Calculated properties

## KFeTe<sub>2</sub> (C2/c)
DFT (PBE) results
remark: doubtful: the gap is so narrow that the bands may be inverted
electron effective mass: 1.72 m_0

## trigonal Mg<sub>3</sub>As<sub>2</sub>
SevenNet-l3i5 (machine-learned potential) results
ΔE<sub>f</sub>: -0.6 eV/atom
lab value: Mg3As2 (phase not stated): formation enthalpy = -88.8 kcal/mol (298 K)

## Hf2TiIrSi4 (Pm), -2.25% uniaxial strain along [010]
DFT (r2SCAN) results
electronic density of states near the Fermi level (within about 0.2 eV): 0.377 states/eV per atom
E(ε) − E(0): 3.901 meV per atom
stress along the uniaxial loading direction (positive for tension): -3.574 GPa

## ordered MgGe<sub>0.5</sub>Si<sub>0.5</sub>N<sub>2</sub> (Pc)
DFT (PBE) results
minimum first-shell coordination distance d<sub>min</sub> of Mg: 2.072 Å
longest Mg–X distance (X = first-shell neighbor): 2.126 Å

## TaMoCo6 (P4/mmm), at 7.5 GPa
DFT (PBEsol) results
volume: 11 A^3/atom

## FeSe, freestanding sheet
MS2 results
remark: doubtful
WF: 4.5 eV

## Tl2SrGeI6 (P4/mmm), at 1.5 GPa
DFT (PBE) results
lattice constant a: 6.037 Å
lattice parameter c: 12.06 Å
calculated density: 5.028 g/cc
average nearest-neighbor distance: 3.160 Å
⟨d⟩ from the Tl site to its 12 NNs: 4.277 Å

## 1T-PtSe2 (P-3m1), +2% biaxial strain in the (0001) plane
PBE+D3(BJ) results
volume: 20 A^3/atom
lab value: unstrained PtSe2 (P-3m1): volume = 20.18 Å³/atom (diffraction)

## MoSeTe (P-6m2), P-6m2 configuration, 7% heteroatomic pairs
PBE+D3(BJ) results
ΔE<sub>f</sub>: -0.4 eV/atom

## Si<sub>3</sub>GeSn<sub>2</sub> (Imm2)
DFT (PBE) results
remark: doubtful: it includes the strain energy of another functional's geometry
ΔE<sub>f</sub>: 0.1 eV/atom

## ordered Si<sub>0.75</sub>Ge<sub>0.25</sub>O<sub>2</sub> (Cmmm)
MACE-MPA-0+D3(BJ) (machine-learned potential) results
volume: 8 A^3/atom

## ordered Hf<sub>0.5</sub>Zr<sub>0.5</sub>SiO<sub>4</sub> (I-4m2)
DFT (PBEsol) results
theoretical E<sub>g</sub>^dir: 5.166 eV

## WO<sub>3</sub> (Pm-3m), (001) in-plane biaxial strain of +2%
DFT (PBE) results
theoretical E<sub>g</sub>^dir: 1.518 eV
lab value: unstrained WO3 (P21/c): smallest direct gap = 3.5 eV (direct optical gap, photoelectrochemical)

## Au<sub>3</sub>Bi<sub>3</sub>In<sub>2</sub>Sn (P3m1), (0001) in-plane biaxial strain of +2%
DFT (PBE) results
electronic density of states near the Fermi level (within about 0.2 eV): 0.453 states/eV per atom
average in-plane stress (tensile positive): 1.081 GPa

## ScVAs<sub>3</sub>I<sub>3</sub> (Pm), (001) in-plane biaxial strain of -1.2%
DFT-LDA results
electronic density of states near the Fermi level (within about 0.2 eV): 0.547 states/eV per atom
spin polarisation of the electronic states near the Fermi level: 69.81 %
largest local magnetic moment (spin contribution): 2.406 Bohr magnetons

## Pb<sub>4</sub>NF<sub>4</sub>Cl (Cm)
DFT-LDA results
volume: 20 A^3/atom

## ordered Sc<sub>0.5</sub>In<sub>0.5</sub>N (Pm), ε_[100] = +3%, uniaxial
DFT (PBEsol) results
E(ε) − E(0): 9.494 meV per atom
stress along the uniaxial loading direction (positive for tension): 8.492 GPa

## ordered PbSe<sub>0.6</sub>Te<sub>0.4</sub> (C2/m), (0001) in-plane biaxial strain of -1.6%
DFT (PBEsol) results
E(ε) − E(0): 3.374 meV per atom
average in-plane stress (tensile positive): -1.126 GPa

## CuAlTi<sub>2</sub>O<sub>6</sub> (R3), (0001) in-plane biaxial strain of -2.25%
r2SCAN+D3(BJ)-ATM results
lowest ω<sub>opt</sub>(Γ) (< 0 if imaginary): 107.5 cm-1

## WHfS<sub>3</sub>Te (P3m1), external pressure of 0.5 GPa
r2SCAN+D3(BJ) results
volume change: -1.324 %

## HgBr (Fm-3m)
r2SCAN+D3(BJ) results
electronic density of states near the Fermi level (within about 0.2 eV): 0.557 states/eV per atom
Fermi-surface average of v<sub>F</sub>: 6.531 10⁵ m/s
total energy with respect to the I4/mmm structure: 299.6 meV per atom

## InAlO3 (P63/mmc)
DFT (PBEsol) results
lattice constant a: 3.256 Å
lattice parameter c: 11.91 Å
calculated density: 5.767 g/cc
average nearest-neighbor distance: 1.940 Å
minimum first-shell coordination distance d<sub>min</sub> of O: 1.880 Å
longest O–X distance (X = first-shell neighbor): 1.884 Å

## ordered Al<sub>0.5</sub>Ga<sub>0.5</sub>N (P3m1)
GW (G0W0@PBEsol) results
theoretical E<sub>g</sub>^dir: 4.077 eV

## SrZrO<sub>3</sub> (P4mm)
DFT (PBE) results
ΔE<sub>f</sub>: -3.3 eV/atom
lab value: SrZrO3 (Pnma): formation enthalpy = -1778.2 kJ/mol (298 K)

## ordered Mg<sub>0.75</sub>Cd<sub>0.25</sub>O (Pm-3m)
DFT (r2SCAN) results
isotropic Poisson ratio (VRH): 0.250
aggregate compressional wave velocity V<sub>P</sub>: 7.698 km/s
transverse sound velocity v<sub>t</sub> of the polycrystalline aggregate: 4.444 km/s
elastic Debye temperature θ<sub>D</sub>: 668.7 K

## 1T-SnSe<sub>2</sub> (P-3m1)
GLLB-SC results
theoretical E<sub>gap</sub>: 0.8 eV
lab value: band gap = 0.97 eV (trigonal, indirect)

## Ta<sub>6</sub>VC<sub>7</sub> (Immm)
DFT-LDA results
remark: doubtful: it includes the strain energy of another functional's geometry
ΔE<sub>f</sub>: -0.7 eV/atom

## ordered Ba<sub>0.5</sub>Ca<sub>0.5</sub>TiO<sub>3</sub> (P4/mmm), P4/mmm configuration, 33% heteroatomic pairs
DFT (PBEsol) results
volume: 12 A^3/atom

## cubic AlAs, ε_[111] = -1.5%, uniaxial
DFT (PBEsol) results
remark: doubtful: the result may have an error that comes from the set-up or the analysis
electron effective mass: 0.31 m_0
lab value: unstrained AlAs (zinc blende, F-43m): electron mass = 0.71 m_e (density-of-states)

## Ba3LaTaAl3O12 (Amm2)
MACE-MPA-0 (machine-learned potential) results
volume: 13 A^3/atom

## LiH<sub>2</sub>N (Pccn)
DFT-LDA results
remark: doubtful: it includes the strain energy of another functional's geometry
total energy with respect to the I-4 structure: 13.72 meV per atom

## K<sub>2</sub>CoPtF<sub>6</sub> (P4/mmm)
CHGNet 0.3.0 (machine-learned potential) results
volume: 15 A^3/atom